DFT results

MgAu2F8 (space group C2/m, monoclinic), (001) in-plane biaxial strain of -1.5%
functional: HSE06+D3(BJ)
volume per atom: 13.6 Å3/atom
observed: unstrained MgAu2F8 (P21/c): volume 14.02 Å³/atom (diffraction)

antimony trioxide (space group Pccn, orthorhombic)
functional: GGA-PBEsol
formation energy from the elements: -1.34 eV atom⁻¹
observed: formation enthalpy -1417 kJ/mol for Sb4O6 (orthorhombic, single crystal, 298 K)

Au3AsSe4 (space group P-43m, cubic), lattice fixed to that of Ag3AsSe4
functional: SCAN+rVV10
average DOS within approximately ±0.2 eV of the Fermi level: 0.538 states/eV per atom

SrAu2Zn2 (space group I4/mmm, tetragonal)
functional: MACE-MPA-0 (machine-learned potential)
remark: without LO-TO splitting
highest optical phonon frequency at Γ: 136 cm^-1